{"compound": "RuFe2Pt", "space_group": "P4/mmm", "system": "-0.5% biaxial strain in the (001) plane", "method": "GGA-PBEsol", "average volume per atom [Å³ per atom]": 12.8}
{"compound": "HgBa2CuO4", "space_group": "P4/mmm", "system": "+1.5% biaxial strain parallel to (001)", "method": "MACE-MPA-0 (machine-learned potential)", "average volume per atom [Å³ per atom]": 19.4}
{"compound": "MgZnIn4O8", "space_group": "F-43m", "system": "external pressure of 3 GPa", "method": "PET-OMat-S+D3(BJ) (machine-learned potential)", "average volume per atom [Å³ per atom]": 12.7}
{"compound": "ZrVMn", "space_group": "Imma", "method": "GGA-PBE", "average volume per atom [Å³ per atom]": 15.4}
{"compound": "W2Mo3", "space_group": "C2/m", "system": "under uniaxial strain of +0.75% in the [100] direction", "method": "r²SCAN", "average volume per atom [Å³ per atom]": 15.9}
{"compound": "CoFe3", "space_group": "P4/mmm", "method": "GGA-PBEsol", "average volume per atom [Å³ per atom]": 11.0}
{"compound": "CoNi3Si8", "space_group": "Cmmm", "system": "under uniaxial strain of +2% in the [001] direction", "method": "CHGNet 0.3.0 (machine-learned potential)", "average volume per atom [Å³ per atom]": 13.1}
{"compound": "Co2NiSi6", "space_group": "I4/mmm", "method": "GGA-PBEsol", "average volume per atom [Å³ per atom]": 12.6}
{"compound": "In3NAs2", "space_group": "Imm2", "system": "+1% biaxial strain parallel to (001)", "method": "WC", "average volume per atom [Å³ per atom]": 23.8}
{"compound": "AgInFe2Te4", "space_group": "I-42m", "system": "-1.5% biaxial strain parallel to (001)", "method": "MACE-MPA-0 (machine-learned potential)", "average volume per atom [Å³ per atom]": 31.0}
{"compound": "rock-salt TiN", "space_group": "Fm-3m", "system": "+2.4% biaxial strain in the (111) plane", "method": "PET-MAD-S 1.6 (machine-learned potential)", "average volume per atom [Å³ per atom]": 9.8, "experiment": "unstrained TiN (Fm-3m): volume 9.49 Å³/atom (diffraction)"}
{"compound": "MoCoB", "space_group": "Pnma", "system": "-0.5% biaxial strain parallel to (010)", "method": "PET-MAD-S 1.6 (machine-learned potential)", "average volume per atom [Å³ per atom]": 10.0, "experiment": "unstrained MoCoB (Pnma): volume 10.39 Å³/atom (diffraction)"}